Simulation summary

| formula | space group | case | expt. | theory | cell volume per atom [Å^3/atom] |
|---|---|---|---|---|---|
| Bi2SnZn | Pmmn | - | - | MACE-MPA-0 (machine-learned potential) | 28.2 |
| Pb3CdSeTe3 | Cm | +3% biaxial strain in the (001) plane | - | PBEsol | 31.4 |
| PbMgSn3Se2Te3 | Amm2 | +0.5% biaxial strain in the (001) plane | - | PET-OMat-S (machine-learned potential) | 30.9 |
| Sc2Zn5Cd | Amm2 | - | - | MACE-MPA-0 (machine-learned potential) | 17.4 |
| AlFe2Ti | P4/mmm | - | - | PBEsol | 11.9 |
| As3Mn4Ru8Sb | Pm-3m | uniaxially strained by -2.25% along [001] | - | PBEsol | 13.5 |
| La4O12Ti3 | R-3 | -3% biaxial strain parallel to (11-20) | unstrained La4O12Ti3 (R-3): volume = 12.33 Å³/atom (diffraction) | PET-MAD-S 1.6+D3(BJ) (machine-learned potential) | 11.7 |
| Sr2Ta2O7 | Cmc21 | +3% biaxial strain in the (001) plane | unstrained Sr2Ta2O7 (Cmc21): volume = 13.84 Å³/atom (diffraction) | SevenNet-l3i5 (machine-learned potential) | 15.0 |